First-principles data

Within r2SCAN+D3(BJ), RuWO4 [I41md] is found to have a V/N of 10.9 Å3/atom. Within r2SCAN, Au2CuZn4 [R-3m] is found to have a V/N of 15.8 Å3/atom. Within EAM (force field), Ti₂WAl₉ [Fmmm] (remark: doubtful: it relaxed to a cell whose proportions differ from the given one's by over 8%) is found to have a V/N of 16.8 Å3/atom. Within PBEsol, V₅Ni [Cmmm] is found to have a V/N of 12.5 Å3/atom. In the lab, unstrained Mg3BN3 (P63/mmc) shows a volume of 12.46 Å³/atom (diffraction). hexagonal Mg₃BN₃ (ε_biax = +0.75% in the (0001) plane) was studied in PBEsol, where its V/N equals 12.5 Å3/atom. Within HSE06, Sc2AgZn [Cmcm] is found to have a V/N of 19.6 Å3/atom. ordered Cu₄Sn₀.₅Si₀.₅ [P4/m] was studied in optPBE-vdW, where its V/N equals 13.3 Å3/atom. Experiment gives unstrained ZnMoO4 (P-1) a volume of 14.27 Å³/atom (diffraction). beta-ZnMoO₄ (-1.5% uniaxial deformation along [001]) was studied in LC-ωPBE, where its V/N equals 10.9 Å3/atom. Within r2SCAN+SOC, Hf₂ZrTi₃N₆ [C2/m] (+0.8% uniaxial deformation along [100]) is found to have a V/N of 10.7 Å3/atom. Li₂CdI₄ [P-42m] (ε_biax = -1.2% in the (001) plane) was studied in LDA, where its V/N equals 32.7 Å3/atom. Within PBEsol, Zr5VN6 [P-3m1] (remark: not the ground state; doubtful) is found to have a V/N of 11.2 Å3/atom. Within PET-OMat-S (machine-learned potential), TiPtCu₂ [P4/mmm] is found to have a V/N of 14.0 Å3/atom.